Crystal; Space group; Case; experiment; Method; Remark; Result
Ni4SiGe3; Pm; +1.5% biaxial strain in the (010) plane; -; MACE-MPA-0 (machine-learned potential); -; cell volume per atom 13.4 Å³ per atom
GeSb2Te4; R-3m, no. 166; +4.5% biaxial strain parallel to (0001), zero out-of-plane strain; -; revTPSS; -; average DOS within approximately ±0.2 eV of the Fermi level 0.410 states/eV per atom
ilmenite-type ZnSiO3; -; +3.6% strain applied along the [0001] axis; -; DFT (PBEsol); -; calculated band gap 3.50 eV
delafossite CuScO2; R-3m, no. 166; -; -; PBEsol+U; -; compression modulus 145 GPa
hexagonal CrSi2; -; (0001) plane strained biaxially by -1.5%; -; PET-MAD-S 1.6 (machine-learned potential); -; "energy difference ΔE with respect to the unstrained lattice 6.455 meV/atom; average of the two in-plane principal stresses (tension taken as positive) -6.113 GPa"
Hf2Co; I4/mcm, no. 140; -; -; hybrid DFT (HSE06); -; average DOS within approximately ±0.2 eV of the Fermi level 0.706 states/eV per atom
RbAg3Cl6; Cmmm; -; -; OFR2; doubtful: it includes the strain energy of another functional's geometry; ΔHf -0.84 eV/atom
C8H18N2O4; C2/m; at 2 GPa; -; r²SCAN+D3(BJ); -; minimum optical phonon frequency ω_min at the Γ point (imaginary modes negative) -77.14 cm^-1
Co2OS; Pmmn, no. 59; -; -; mTASK; doubtful: a missing or small moment may come from starting with too little spin, or none; calculated band gap 0.00 eV
SrPbCl6; R-3, no. 148; -; -; DFT (r2SCAN); -; electron effective mass 1.04 m_e
ZrTeS2; Pm; -; -; rev-vdW-DF2; -; average DOS within approximately ±0.2 eV of the Fermi level 0.171 states/eV per atom
Ta3PdNi2; P4/mmm, no. 123; -; -; rVV10; doubtful; average DOS within approximately ±0.2 eV of the Fermi level 0.961 states/eV per atom
V6Cu3Ag; Amm2; -1% biaxial strain in the (100) plane; -; DFT (PBEsol); -; cell volume per atom 12.8 Å³ per atom
Sn2S3Te; P3m1, no. 156; +3% strain applied along the [1-100] axis; -; SCAN; -; average DOS within approximately ±0.2 eV of the Fermi level 0.233 states/eV per atom
C10H6N4O4; Fmmm, no. 69; -; volume = 9.86 Å³/atom (293 K, diffraction); r²SCAN+D3(BJ)-ATM; -; cell volume per atom 9.5 Å³ per atom
RhSi2; Fm-3m; -; -; PET-MAD-S 1.6 (machine-learned potential); -; minimum optical phonon frequency ω_min at the Γ point (imaginary modes negative) 264.6 cm^-1
Fr2PdH4; I4/mmm, no. 139; -; -; DFT (PBEsol); without LO-TO splitting; highest optical phonon frequency at Γ 1861 cm^-1
HfNb3O8; R-3m, no. 166; -; -; DFT (PBEsol); -; cell volume per atom 10.2 Å³ per atom
Sr3Ga; P4/mmm; -; -; vdW-DF3-opt2; doubtful; mean Fermi velocity ⟨vF⟩ 3.061 10⁵ m/s
TiMo; C2/m, no. 12; -; -; HSEsol; -; average DOS within approximately ±0.2 eV of the Fermi level 0.804 states/eV per atom
Mn3GeN2; P63/mmc, no. 194; -; -; PBEsol+DMFT; -; "maximum PM-phase persistent d-shell moment 4.129 Bohr magnetons; maximum equal-time d-shell moment 4.247 Bohr magnetons"
Ca2ZnO3; Immm, no. 71; -; -; TM; -; calculated direct gap Eg,dir 2.987 eV
Mo4WAl; C2/m; -2% biaxial strain in the (001) plane; -; EAM (force field); -; cell volume per atom 15.6 Å³ per atom
MnTiVS4; Cm, no. 8; -; -; DFT-LDA; doubtful: it includes the strain energy of another functional's geometry; ΔHf -1.27 eV/atom
Co2Cu7Sn3; Imm2; -; -; DFT (r2SCAN); -; magnetic moment per atom 0.20 μB per atom
NaK5P2; P3m1, no. 156; -; -; DFT (PBEsol); -; minimum optical phonon frequency ω_min at the Γ point (imaginary modes negative) 46.50 cm^-1
CaMn2O3; Immm, no. 71; -; -; PBEsol+DMFT; -; "maximum PM-phase persistent d-shell moment 4.855 Bohr magnetons; maximum equal-time d-shell moment 4.870 Bohr magnetons"
Rb2Cd2PAs; P3m1, no. 156; with the lattice vectors of Rb2Ge2PAs; -; HSE12s; -; calculated band gap 0.00 eV
SrAg2Pb2; P4/nmm, no. 129; -; -; r²SCAN+rVV10+SOC; -; cell volume per atom 26.9 Å³ per atom
BiCuO2; R-3m, no. 166; -; -; RS-DDH+SOC; -; calculated direct gap Eg,dir 2.547 eV
B5PAs3Sb; R3m, no. 160; (0001) plane strained biaxially by +0.5%; -; r²SCAN+D3(BJ); -; hole conductivity effective mass (directional harmonic mean) 0.274 m_e
HfZr2S3Te3; Cm, no. 8; at p = 3 GPa; -; rev-vdW-DF2; -; calculated band gap 0.00 eV